formula, symmetry, system, method, remark, result, observed
Co5Ga6, Immm, -, GGA-PBEsol, -, net magnetization 0.0 Bohr magnetons per atom, -
RbErO2, R-3m, -, r²SCAN+rVV10, -, atomic volume 16 Å³ per atom, volume 16.66 Å³/atom (diffraction)
La4Ir, I4_1/amd, -, "r²SCAN, for the best-conducting or the mean polarisation", above a zero of ε1 at 3.02 eV that is too damped to count, lowest plasmon resonance energy (max-conductivity or avg. polarization) 10.44 eV, -
Ba2HfTiO6, P4mm, (102) surface, r²SCAN, -, surface energy per unit area 1.3 J/m2, -
TlTiSbO6, P312, -, HSE, -, calculated electronic band gap 3.1 eV, -
LaCu3Se3, P-31m, -, HSE, without LO-TO splitting, highest Γ-point phonon frequency 196 cm-1, -
BaSnF6, R-3, -, rev-vdW-DF2, -, E_f -3.2 eV/atom, -
Ba2VBr6, P2_1/c, -, r²SCAN+rVV10, -, G 11 GPa; modulus of elasticity 30 GPa, -
NaSc2S3, P-3m1, -, r²SCAN, -, "minimum plasma energy over polarizations 0.87 eV; ω_p,mid/ω_p,max (principal values) 1; fraction of incident solar radiation absorbed by a flat surface 67 %; visible light transmission (VLT) at 10 nm film thickness 89 %; localised surface plasmon Q factor (−ε_1/ε_2) for 633 nm light 0.00; optical reflectance for 633 nm light 7 %", -
Zr3InN, Cmcm, -, G0W0@r²SCAN, -, "excited-electron lifetime at 2 eV from one-shot GW 5.6 fs; electron IMFP at 2 eV (G0W0) 1.8 nm; electron IMFP at 5 eV (G0W0) 0.4 nm; G0W0 quasiparticle lifetime of holes 2 eV below the Fermi level 4.1 fs; hole λ_inel (2 eV, G₀W₀) 1.0 nm", -
NaAlS2, I-42d, -, HSE06+D3, -, E_f -1.4 eV/atom, -
AgZn2BO4, I-42m, -, r²SCAN, -, "phonon thermal conductivity κ_ph in the direction where it is highest, from the Boltzmann equation with r2SCAN at 300 K 7.15 W m⁻¹ K⁻¹; κ_L/κ_L,bulk for a grain size of 50 nm (r2SCAN, 300 K) 56.7 %", -
Al2Mo3O12, Pbcn, -, r²SCAN with independent particles and HSE06's gap, -, Abbe no. 28.2; spread in the absorption edge across light polarizations 0.06 eV; ion-clamped dielectric constant within the independent-particle approximation (IPA) 3.55; photovoltaic efficiency limit for an absorber thickness of 500 nm 0.0 %; absorption coefficient at 589 nm 0.00 per μm, -
CaY2S3, P-3m1, -, r²SCAN, -, "electrical resistivity of a square nanowire 8 nm wide at 300 K (r2SCAN, with any SOC correction) 54.2 micro-ohm cm; Drude relaxation time at 300 K (r2SCAN, with any spin-orbit correction) 8.2 fs; Ziman resistivity ρ_e-ph at T = 77 K 7.78 micro-ohm cm; unscreened free-carrier plasma energy (r2SCAN meta-GGA, any SOC correction included) 3.50 eV; relative increase in electron-phonon resistivity with temperature at 300 K in r²SCAN (spin-orbit correction included, if any) 0.364 % per K; maximum-to-minimum directional resistivity ratio from r2SCAN with any spin-orbit coupling correction 4.17", -
La3Co2TlSn6, Cmmm, -, "r²SCAN+rVV10, for the best-conducting or the mean polarisation", above a zero of ε1 at 1.01 eV that is too damped to count, lowest plasmon resonance energy (max-conductivity or avg. polarization) 13.13 eV, -
CoIn, P4/nmm, -, GGA-PBEsol, -, density 8.00 g/cc; energy relative to competing phases 172 meV per atom; DOS(E_F) 0.87 per eV per atom, -